Calculated properties

PET-OMAD-S (machine-learned potential) gives Co4SnSi7 (P-43m) a transverse elastic wave velocity in the polycrystal of 3.272 km/s and a Debye temperature (elastic) of 460.5 K. EV93 gives B₂NSb (I-42d, No. 122) a calculated minimum direct band gap of 1.867 eV. EAM (force field) predicts that Al₂NiPtTi₂ (P-6m2, No. 187) has a wavenumber of the lowest-lying optical phonon at the Brillouin zone centre (negative if imaginary) of -37.51 cm⁻¹. r2SCAN+D3(BJ) predicts that Ag2AlBSe4 (I-4) (remark: doubtful: it includes the strain energy of another functional's geometry) has a formation enthalpy of -0.41 eV per atom. r2SCAN+D4 gives CsInSe2 (C2/c) a formation enthalpy of -1.10 eV per atom. r2SCAN meta-GGA predicts that Ga₆N₃PAs₂ (P31m, No. 157) has a density of 5.441 g cm⁻³, an avg. NN distance r_NN of 2.084 Å, a lattice parameter a of 6.169 Å, a lattice parameter c of 5.937 Å and a d_avg (Ga site to first-shell neighbours) of 2.104 Å. DFT (PBEsol) predicts that Cd3Cu (P4/mmm) (remark: without LO-TO splitting) has an ω_max(Γ) of 164 cm⁻¹. HSE06 hybrid DFT gives Ca2HgPb (Fm-3m) (remark: doubtful: the gap is so narrow that the bands may be crossed or inverted) a calculated bandgap of 0.02 eV. DFT (PBEsol) gives BaPbHgO2Br2 (Cm) a bulk modulus of 35 GPa. r2SCAN meta-GGA gives ThHfCl₈ (I-4m2, No. 119) ((110) in-plane biaxial strain of +1.5%) a wavenumber of the lowest-lying optical phonon at the Brillouin zone centre (negative if imaginary) of 36.84 cm⁻¹, an average ε_∞ of 3.777 and a zero-frequency electronic refractive index (directional average) of 1.943. SevenNet-0 (machine-learned potential) predicts that NbTiHfN₃ (I4mm, No. 107) (at 1.5 GPa) has a V/N of 10.9 Å^3/atom. DFT (PBEsol) predicts that MnAu5 (Cmmm) (on the lattice of MnPd5) has a N(E) within ~0.2 eV of E_F of 0.403 states/eV per atom, a spin polarization P close to the Fermi level of -27.58 % and a maximum site-projected spin moment of 3.821 μB. vdW-DF3-opt1 gives Pb₄Sr₂Sb₃As (Cm, No. 8) (remark: doubtful: it includes the strain energy of another functional's geometry) a formation enthalpy of -0.48 eV per atom. r2SCAN+D3(BJ) predicts that ScGeTe3 (P-31m) has a m_e* of 0.50 m_0. r2SCAN meta-GGA gives rock-salt silver chloride (Fm-3m, No. 225) ([111] axis strained uniaxially by -0.8%) a V/N of 21.3 Å^3/atom. When unstrained AgCl (Fm-3m) is measured, the volume is 21.33 Å³/atom (diffraction). HISS gives In₃Sc₆CdMg₂ (C2/m, No. 12) ((100) in-plane biaxial strain of +2.4%) a N(E) within ~0.4 eV of E_F of 0.529 states/eV per atom, an energy relative to the unstrained structure of 9.603 meV/atom and a half-trace of the in-plane stress tensor (compression negative) of 2.817 GPa. HSEsol predicts that Zn₂AuNiSr (Cmcm, No. 63) has a N(E) within ~0.4 eV of E_F of 0.397 states/eV per atom, a G_H of 20.58 GPa, a Young's modulus (Voigt–Reuss–Hill average) of 56.70 GPa, an ω_max(Γ) of the simulation cell of 219.2 cm⁻¹, a ν_H of 0.377 and an isotropic aggregate V_P of 3.558 km/s. r2SCAN meta-GGA gives ZnNaAs (P6₃/mmc, No. 194) (remark: doubtful: two programs disagree under PBEsol) an average κ_L at 300 K of 2.458 W/m·K, a κ_L perpendicular to c at 300 K of 3.300 W/m·K, a c-axis lattice thermal conductivity at 300 K of 0.776 W/m·K and an isotopically pure lattice thermal conductivity κ_pure at 300 K, averaged over x, y and z of 2.482 W/m·K. HSE06 hybrid DFT gives VZnN₂ (R-3m, No. 166) (remark: without LO-TO splitting) an ω_max(Γ) of 707 cm⁻¹. DFT (PBEsol) gives GaFe₅ (Cmmm, No. 65) (+1.6% (001) biaxial strain, out-of-plane dimension fixed) a net magnetization of 1.84 μ_B/atom. DFT (PBEsol) gives Ga₇PSb₆ (I-4m2, No. 119) a V/N of 27.2 Å^3/atom. HSE06 hybrid DFT gives GaAl6P7 (I-4m2) a calculated minimum direct band gap of 2.339 eV. DFT (PBEsol) gives Al2NP (P3m1) (at 5 GPa) (remark: without LO-TO splitting) an ω_max(Γ) of 668 cm⁻¹. DFT (PBEsol) predicts that SnAgNi₂ (P6₃/mmc, No. 194) has a bulk modulus of 142 GPa. r2SCAN meta-GGA gives YbPdLi4 (F-43m) a V/N of 18.0 Å^3/atom. HISS gives Al₃Co (P4/mmm, No. 123) a V/N of 13.8 Å^3/atom. r2SCAN meta-GGA predicts that GaIn₄PAs₄ (R3m, No. 160) ((0001) in-plane biaxial strain of +3%) has a wavenumber of the lowest-lying optical phonon at the Brillouin zone centre (negative if imaginary) of 35.38 cm⁻¹. DSH gives Sc₂SbAsO₆ (R3m, No. 160) ((10-10) in-plane biaxial strain of +1.6%) a calculated minimum direct band gap of 6.282 eV. MACE-MPA-0 (machine-learned potential) predicts that In₂Pd (I4/mcm, No. 140) ((100) in-plane biaxial strain of +1.6%) has a wavenumber of the lowest-lying optical phonon at the Brillouin zone centre (negative if imaginary) of 63.32 cm⁻¹. HSE06 hybrid DFT gives ZnHg₂Mg₃S₆ (P3m1, No. 156) a density of 4.342 g cm⁻³, an avg. NN distance r_NN of 2.455 Å, a lattice parameter a of 4.049 Å, a lattice parameter c of 19.71 Å and an average of the 4 shortest interatomic distances from the Mg site of 2.457 Å. WC predicts that Sn₂Ta (I4/mcm, No. 140) has a calculated bandgap of 0.00 eV. PET-OMat-S (machine-learned potential) predicts that AlIn₃SbAs₃ (Amm2, No. 38) has a bulk modulus of 49 GPa.